[PBEsol] tetragonal Ba₂SrAlO (space group P4/mmm), on the lattice of Ba2SrInO: bulk modulus = 35 GPa
[PBEsol] trigonal Pb₄Mg₂Se₅Te (space group P3̄m1), on the lattice of Pb4Cd2Se5Te: bulk modulus = 51 GPa
[EAM (force field)] tetragonal Ti₄MoCu₃ (space group P4/mmm): bulk modulus = 124 GPa
[MACE-MPA-0 (machine-learned potential)] hexagonal dinickel boride (space group P6₃/mmc): bulk modulus = 185 GPa [lab value: Ni2B (I4/mcm): bulk modulus = 236.8 GPa (powder, high-pressure X-ray diffraction)]
[r²SCAN] Cd2Hg4S3Se3 (space group P3m1): bulk modulus = 54 GPa
[MACE-MPA-0 (machine-learned potential)] PtPd5As (space group P4/mmm): bulk modulus = 160 GPa
[EAM (force field)] TaW7 (space group Immm): bulk modulus = 293 GPa
[PBEsol] orthorhombic Ni₈Bi₂P (space group Immm): bulk modulus = 154 GPa
[MACE-MPA-0 (machine-learned potential)] monoclinic KLu₂NbO₆ (space group P2₁/c): bulk modulus = 96 GPa
[PBEsol] rhombohedral CaTiCl₆ (space group R3̄): bulk modulus = 20 GPa
[PET-OMat-S (machine-learned potential)] cubic MoReIrGe (space group F4̄3m): bulk modulus = 242 GPa
[PBEsol] monoclinic Rb₂Pb₃Te₅ (space group C2/m): bulk modulus = 18 GPa
[SevenNet-0 (machine-learned potential)] tetragonal K₂ZrCl₄Br₂ (space group I4/m): bulk modulus = 7 GPa
[PET-OMat-S (machine-learned potential)] MgScSn6 (space group P4/mmm): bulk modulus = 56 GPa
[PBEsol] hexagonal Hf₄C₂TeSe (space group P6̄m2): bulk modulus = 164 GPa
[SevenNet-0 (machine-learned potential)] monoclinic K₃SiTe₃ (space group C2/m): bulk modulus = 11 GPa